With LAK, we obtain for AlGaSb₂ (space group P-4m2) a volume of 30.7 A^3/atom.
With PBE, we obtain for a 2D sheet of Mo₂SSe₃ (uniaxial strain εxx = +4%, x ∥ shortest lattice vector) a calculated direct band gap of 1.323 eV.
Calculations on wurtzite indium monoantimonide (space group P6₃mc) with PET-OMat-S+D3(BJ) (machine-learned potential) yield a volume of 35.1 A^3/atom. Measurements on InSb (F-43m) find a volume of 34.12 Å³/atom (diffraction).
Calculations on PbGeCSi (space group P3m1) (-3.6% biaxial strain in the (0001) plane) with PBEsol yield a volume of 18.7 A^3/atom.
Calculations on Ge₃Si₂Sn (space group Cm) (ordered Cm structure) with PBE yield an E_f of 0.07 eV/atom.
With PBE, we obtain for AgCo₂Pd (space group P-6m2) (+0.8% axial strain in the [1-100] direction) a mean lateral strain ε_lat of -0.246 %.
With MACE-MPA-0 (machine-learned potential), we obtain for Co₂Li₃O₆Ta (space group C2/m) a volume of 10.0 A^3/atom.
Calculations on AsBrGa₂ (space group R3m) with rev-vdW-DF2 yield a lattice parameter a of 4.045 Å, a lattice constant c of 23.94 Å, a ρ of 4.322 g/cm3, a nearest-neighbor distance averaged over all atoms of 2.563 Å, a shortest Br nearest-neighbour distance of 2.759 Å and a maximum first-shell Br–neighbour separation r_max of 2.759 Å.